titanium orthosilicate (space group Cmmm, No. 65), -2.25% biaxial strain in the (010) plane, other dimensions held / DFT (PBE) (remark: without LO-TO splitting) / highest Γ-point phonon frequency: 882 cm^-1
ScAlIn2N4 (space group P2/m), +2% biaxial strain in the (001) plane, other dimensions held / DFT (PBE) (remark: without LO-TO splitting) / highest Γ-point phonon frequency: 582 cm^-1
SnSi9 (space group I-4, No. 82) / GFN1-xTB (tight binding) (remark: without LO-TO splitting) / highest Γ-point phonon frequency: 459 cm^-1
fluorite calcium fluoride, +1% uniaxial strain along [001] / PBE+D3(BJ) (remark: without LO-TO splitting) / highest Γ-point phonon frequency: 319 cm^-1 [experiment: unstrained CaF2 (fluorite, Fm-3m): highest zone-centre phonon = 320 cm⁻¹ (Raman spectroscopy)]
α-quartz germania / DFT-LDA (remark: without LO-TO splitting) / highest Γ-point phonon frequency: 914 cm^-1 [experiment: highest zone-centre phonon = 960 cm⁻¹ (Raman)]
Ba4MgZr5O15 (space group Cmmm, No. 65) / MACE-MPA-0 (machine-learned potential) (remark: without LO-TO splitting) / highest Γ-point phonon frequency: 819 cm^-1
CuAu-ordered GaAlAs2 (space group P-4m2, No. 115) / DFT-LDA (remark: without LO-TO splitting) / highest Γ-point phonon frequency: 376 cm^-1
magnesium plumbide (space group Fm-3m, No. 225) / PW91 (remark: without LO-TO splitting) / highest Γ-point phonon frequency: 179 cm^-1
WMoS4, isolated sheet, +2% biaxial strain in its plane / DFT (PBEsol) (remark: without LO-TO splitting) / highest Γ-point phonon frequency: 451 cm^-1
HfZrCl8 (space group P2, No. 3) / PBE+D3(BJ) (remark: without LO-TO splitting) / highest Γ-point phonon frequency: 391 cm^-1
cristobalite-type boron phosphate, -3% biaxial strain in the (001) plane, other dimensions held / DFT (PBE) (remark: without LO-TO splitting) / highest Γ-point phonon frequency: 1082 cm^-1
SiGe (space group P3m1, No. 156), +0.8% biaxial strain in the (0001) plane / PET-OMAD-S (machine-learned potential) (remark: without LO-TO splitting) / highest Γ-point phonon frequency: 467 cm^-1 [experiment: Si0.5Ge0.5 (diamond-type random alloy, Fd-3m): highest zone-centre phonon = 490 cm⁻¹ (film, 300 K, Raman scattering)]
chalcopyrite copper gallium diselenide / DFT (PBEsol) (remark: without LO-TO splitting) / highest Γ-point phonon frequency: 249 cm^-1 [experiment: highest zone-centre phonon = 273 cm⁻¹ (chalcopyrite, single crystal, E mode, Raman)]
Ga2Al2AsSb3 (space group R3m, No. 160) / MACE-MPA-0 (machine-learned potential) (remark: without LO-TO splitting) / highest Γ-point phonon frequency: 324 cm^-1
MgZnO2 (space group R-3m, No. 166), -1.5% biaxial strain in the (0001) plane, other dimensions held / MACE-MPA-0 (machine-learned potential) (remark: without LO-TO splitting) / highest Γ-point phonon frequency: 533 cm^-1
Bi2Pd (space group I4/mmm) / r2SCAN+rVV10 (remark: without LO-TO splitting) / highest Γ-point phonon frequency: 99 cm^-1
Ba2TaOsO6 (space group P4/mmm, No. 123) / MACE-MPA-0 (machine-learned potential) (remark: without LO-TO splitting) / highest Γ-point phonon frequency: 587 cm^-1
SnGa2Te4, isolated sheet / PET-OMat-S (machine-learned potential) (remark: without LO-TO splitting) / highest Γ-point phonon frequency: 171 cm^-1
TaW (space group Cmmm), -3% uniaxial strain along [010] / r2SCAN meta-GGA (remark: without LO-TO splitting) / highest Γ-point phonon frequency: 195 cm^-1
NbSiBi (space group P4/nmm) / DFT (PBEsol) (remark: without LO-TO splitting) / highest Γ-point phonon frequency: 364 cm^-1
NiGeSTe (space group R3m, No. 160) / PET-OMat-S (machine-learned potential) (remark: without LO-TO splitting) / highest Γ-point phonon frequency: 204 cm^-1
zirconium nitride (space group F-43m, No. 216) / r2SCAN meta-GGA (remark: without LO-TO splitting) / highest Γ-point phonon frequency: 475 cm^-1
cubic diamond (carbon), +3% biaxial strain in the (001) plane / DFT-LDA (remark: without LO-TO splitting) / highest Γ-point phonon frequency: 1282 cm^-1 [experiment: unstrained C (diamond, Fd-3m): highest zone-centre phonon = 1332 cm⁻¹ (single crystal, T2g, Raman)]
In2AlAs2Sb (space group P3m1), at 3 GPa / DFT-LDA (remark: without LO-TO splitting) / highest Γ-point phonon frequency: 327 cm^-1